r²SCAN run on cubic Rb₂SiCl₆ in Fm3̄m (remark: without LO-TO splitting) finished: highest zone-center phonon frequency = 405 cm-1
PET-MAD-S 1.6 (machine-learned potential) run on hexagonal Ga₅C₃N in P6₃mc (remark: without LO-TO splitting) finished: highest zone-center phonon frequency = 714 cm-1
r²SCAN run on tetragonal VIr, ε_biax = +1% in the (100) plane, all other strains zero (remark: without LO-TO splitting) finished: highest zone-center phonon frequency = 230 cm-1
SevenNet-l3i5 (machine-learned potential) run on tetragonal Cs₂POF₅ in I4mm (remark: without LO-TO splitting) finished: highest zone-center phonon frequency = 1010 cm-1
PBEsol run on SnGe2O6 in Ima2 (remark: without LO-TO splitting) finished: highest zone-center phonon frequency = 918 cm-1
PET-OMat-S (machine-learned potential) run on tetragonal TaNi₅Al₄ in P4/mmm (remark: without LO-TO splitting) finished: highest zone-center phonon frequency = 332 cm-1
r²SCAN run on orthorhombic La₂AsSe in Pmmn (remark: without LO-TO splitting) finished: highest zone-center phonon frequency = 176 cm-1
PBEsol+D3 run on Mg2Cd2S3Se in P3m1 (remark: without LO-TO splitting) finished: highest zone-center phonon frequency = 377 cm-1
PBEsol run on tetragonal ordered Cs₁.₅Rb₀.₅Te in P4̄m2, ε_biax = +1.5% in the (001) plane, all other strains zero (remark: without LO-TO splitting) finished: highest zone-center phonon frequency = 75 cm-1
MACE-MPA-0 (machine-learned potential) run on Zn2SSe in P-4m2 (remark: without LO-TO splitting) finished: highest zone-center phonon frequency = 297 cm-1
r²SCAN run on monoclinic ordered Ga₀.₅Al₀.₅N in Cm, [100] axis strained by +2.25%, remaining dimensions unchanged (remark: without LO-TO splitting) finished: highest zone-center phonon frequency = 703 cm-1
r²SCAN+D3(BJ) run on Se in P42/mnm (remark: doubtful; without LO-TO splitting) finished: highest zone-center phonon frequency = 380 cm-1; vs experiment: Se (trigonal, P3121): highest zone-centre phonon = 233 cm⁻¹ (vibrational spectroscopy)
PBEsol run on orthorhombic LaSrPdAg in Amm2 (remark: without LO-TO splitting) finished: highest zone-center phonon frequency = 154 cm-1
PET-OMat-S (machine-learned potential) run on monoclinic ordered SnTe₀.₇₅Se₀.₂₅ in C2 (remark: without LO-TO splitting) finished: highest zone-center phonon frequency = 104 cm-1
HSE06 run on tetragonal ordered Sr₀.₅Ca₁.₅Zn in P4mm (remark: without LO-TO splitting) finished: highest zone-center phonon frequency = 161 cm-1
PBEsol run on cubic Cu₃AsS₄ in P4̄3m, under uniaxial strain of -2% in the [110] direction (remark: without LO-TO splitting) finished: highest zone-center phonon frequency = 334 cm-1
PBEsol run on hexagonal Hf₄InC₂Se in P6̄m2 (remark: without LO-TO splitting) finished: highest zone-center phonon frequency = 603 cm-1
rVV10 run on rhombohedral GeAs₂Te₄ in R3̄m (remark: without LO-TO splitting) finished: highest zone-center phonon frequency = 180 cm-1
PET-OMat-S+D3(BJ) (machine-learned potential) run on 4H-SnS2 in P63mc (remark: without LO-TO splitting) finished: highest zone-center phonon frequency = 358 cm-1; vs experiment: SnS2 (P-3m1): highest zone-centre phonon = 339 cm⁻¹ (single crystal, room-temperature far-infrared reflectivity)
CHGNet 0.3.0 (machine-learned potential) run on C40 vanadium disilicide in P6₂22, under uniaxial strain of -1.2% in the [112̄0] direction (remark: without LO-TO splitting) finished: highest zone-center phonon frequency = 313 cm-1
PBEsol run on tetragonal ordered Na₀.₅Li₀.₅GaSe₂ in I4̄ (remark: without LO-TO splitting) finished: highest zone-center phonon frequency = 273 cm-1
r²SCAN run on antiperovskite Sr₃SnO in Pm3̄m (remark: without LO-TO splitting) finished: highest zone-center phonon frequency = 251 cm-1
r²SCAN run on rhombohedral MgSiSe₃ in R3̄ (remark: without LO-TO splitting) finished: highest zone-center phonon frequency = 393 cm-1
PBEsol run on trigonal ordered Sc₀.₅In₀.₂₅Al₀.₂₅N in P3m1, under 8 GPa pressure (remark: without LO-TO splitting) finished: highest zone-center phonon frequency = 751 cm-1